RPBE run on TaMo7 (C2/m) finished: calculated band gap E_g = 0.00 eV
DFT (PBEsol) run on Bi2PbMg (P4/mmm) finished: calculated band gap E_g = 0.00 eV
r2SCAN meta-GGA run on HfZr2Ti2N5 (R3m), +1.6% biaxial strain in the (0001) plane finished: calculated band gap E_g = 0.00 eV
optB86b-vdW run on Mg3S2Te (P3m1) finished: calculated band gap E_g = 1.29 eV
DFT-LDA run on Sn2GeSi (R3m), +1.2% equibiaxial strain in (0001) finished: calculated band gap E_g = 0.00 eV
LAK run on wolframite InTaO4 (P2/c), on the lattice of YTaO4 finished: calculated band gap E_g = 3.99 eV
GW (G0W0@PBE) run on rock-salt sodium bromide finished: calculated band gap E_g = 6.85 eV; vs measured: band gap 7.1 eV
HSE06@PBE run on Sr2HfZrO6 (P4/mbm) finished: calculated band gap E_g = 5.63 eV
r2SCAN meta-GGA run on V2NbHfO8 (P2), FM ordering finished: calculated band gap E_g = 0.00 eV
DFT (PBE) run on TiAlSnLaO6 (F-43m), -3.6% [001] uniaxial strain finished: calculated band gap E_g = 1.66 eV
r2SCAN meta-GGA run on phosphorus pentoxide (P2O5) (Fdd2) finished: calculated band gap E_g = 6.43 eV; vs measured: P2O5 (amorphous): optical gap 8.6 eV (UV absorption edge)
DFT (PBE) run on Al3YN4 (P3m1) finished: calculated band gap E_g = 2.30 eV